Task: estimate the DFT-LDA result for a free-standing 2D crystal of β-GaSe (P6_3/mmc) (number of layers: 3).
Answer: calculated Eg (direct) 1.208 eV
When bulk GaSe (P63/mmc) is measured, the smallest direct gap is 1.97 eV (powder, diffuse reflectance).

Task: estimate the DFT-LDA result for the (100) surface of alpha-cristobalite SiO2 (P43212) (10.2 Å film).
Answer: calculated Eg (direct) 2.116 eV
Experiment gives bulk SiO2 (P42/mnm) an optical gap of 8.75 eV (single crystal, 290 K, optical absorption threshold).

Q: What does DFT (PBE) give for the (001) surface of monoclinic GaAlO3 (C2/m) (22.2 Å film)?
A: The calculated Eg (direct) is 1.967 eV.
As measured, GaAlO3 (alloy, R-3c) has a band gap of 6.45 eV (film, XPS energy-loss onset).

Task: estimate the DFT-LDA result for the (11-20) surface of InAl4Sb5 (R3m) (4.4 Å film).
Answer: calculated Eg (direct) 1.474 eV